Computed values

ScTaB₄ (P6/mmm, No. 191) by r2SCAN+SOC -> enthalpy of formation -0.94 eV atom⁻¹
red lead (Pbam, No. 55), +3% uniaxial strain along [010] by r2SCANh -> computed band gap E_g 1.88 eV; vs experiment: Pb3O4 (P42/mbc): band gap 2.1 eV (n-type)
CdZn₃Se₄ (P4̄m2, No. 115), -0.75% biaxial strain in the (110) plane by PBEsol+U -> strain energy 0.593 meV/atom, average in-plane stress (tensile positive) -0.532 GPa
scheelite calcium tungstate, +1.5% shear strain between [001] and [110] by PBEsol (remark: without LO-TO splitting) -> highest Γ-point phonon frequency 906 cm⁻¹; vs experiment: unstrained CaWO4 (scheelite, I41/a): highest zone-centre phonon 912 cm⁻¹ (single crystal, Raman, Ag mode)
GaAl5P6 (P3m1) by optB86b-vdW -> computed smallest direct gap 2.151 eV
K₂TaNbO₆ (Imm2, No. 44), +2% biaxial strain in the (010) plane by r²SCAN -> strain energy 6.885 meV/atom, average in-plane stress (tensile positive) 3.829 GPa
Sr2Si2AsP3 (C2) by PBEsol -> polycrystalline P-wave velocity 4.971 km/s, polycrystalline shear wave velocity 2.639 km/s, θ_D from the mean sound velocity 309.3 K
ScTi2Si2 (P4/mbm) by PBEsol -> bulk modulus K 130 GPa
Sc3ZnAl2 (P4/mmm), -3% biaxial strain in the (110) plane by SCAN+rVV10 -> volume 17.8 Å³ per atom
YTiAl₄ (F4̄3m, No. 216) by MACE-MPA-0 (machine-learned potential) (remark: without LO-TO splitting) -> highest Γ-point phonon frequency 419 cm⁻¹
Mn₂CoPt₉ (P3̄m1, No. 164) by r²SCAN (remark: not the ground state) -> polycrystalline shear wave velocity 2.196 km/s, θ_D from the mean sound velocity 298.7 K
beta-gallium oxide (C2/m, No. 12), -2% uniaxial strain along [010] by HSE06 -> computed smallest direct gap 4.311 eV; vs experiment: unstrained Ga2O3 (β, C2/m): smallest direct gap 4.9 eV (ARPES)
Ca₂LaNbO₆ (C2/m, No. 12) by HSE06 -> computed band gap E_g 4.47 eV
KCd₂GaSe₄ (I4̄, No. 82) by DD-r2SCANH -> computed smallest direct gap 1.996 eV
SrSnF₆ (R3̄, No. 148) by LDA (remark: doubtful) -> hole effective mass m_h* harmonically averaged over directions 2.300 m₀
zinc germanium phosphide (P4̄m2, No. 115), +3% biaxial strain in the (001) plane by WC -> computed band gap E_g 0.00 eV; vs experiment: unstrained ZnGeP2 (chalcopyrite, I-42d): band gap 2.2 eV (0 K, direct)
MgK₂ZnH₂F₄ (I4/mmm, No. 139) by HSE06+BSE -> exciton binding energy (lowest direct state) 1.369 eV, refractive index n at 589 nm with electron-hole interaction 1.683
L12 Co₃Al by LDA -> magnetic moment 0.99 μB per atom
AuPd₂Al₄ (Cmmm, No. 65) by r2SCAN+SOC -> density of states N(E) averaged over approximately E_F ± 0.2 eV 0.264 states/eV per atom
CaMg₂PAs (P3m1, No. 156) by HSE06 -> computed smallest direct gap 2.814 eV
B₂NP (P4̄m2, No. 115), at 4 GPa by LDA (remark: without LO-TO splitting) -> highest Γ-point phonon frequency 944 cm⁻¹
Au₂AlBSe₄ (I4̄, No. 82) by r2SCAN+D4 -> enthalpy of formation -0.25 eV atom⁻¹
In₅As₃S₂O (Pmm2, No. 25) by BLYP (remark: doubtful: it includes the strain energy of another functional's geometry) -> excess enthalpy over a mechanical mixture of Pmm2 In₅As₃S₃ and Pmm2 In₅As₃O₃ -13.44 meV/atom
Ti₂MoZn (Fm3̄m, No. 225) by PET-OMat-S (machine-learned potential) -> elastic stiffness constant C44 38.31 GPa, Poisson's ratio from the Hill-averaged bulk and shear moduli 0.385, polycrystalline P-wave velocity 5.220 km/s, polycrystalline shear wave velocity 2.259 km/s, θ_D from the mean sound velocity 303.4 K
BaSr₃Hf₄O₁₂ (P4/mmm, No. 123), on the lattice of BaSr3Ti4O12 by MVS -> computed band gap E_g 4.73 eV
Ga4SiGeSe2 (I-4) by PBEsol -> bulk modulus K 60 GPa
GaPO4 (I-4), +1.5% uniaxial strain along [110], other dimensions held by HSE06 -> computed band gap E_g 6.84 eV; vs experiment: unstrained GaPO4 (P3121): band gap 7.1 eV
Cu₃Au₂Sn (C2/m, No. 12), -3% biaxial strain in the (010) plane by HSE06 -> computed band gap E_g 0.00 eV
Fe6AlGaSi4 (I4/mmm) by PET-OMat-S (machine-learned potential) -> volume 10.9 Å³ per atom
AuInAg₂ (P4mm, No. 99) by r²SCAN -> computed band gap E_g 0.00 eV
KSr₂O₆I (R3̄, No. 148), -1.5% biaxial strain in the (11-20) plane by PBEsol -> ε_s 10.4
Re₃Se₄Te₂ (P3̄m1, No. 164) by r2SCAN+rVV10 -> volume 21.5 Å³ per atom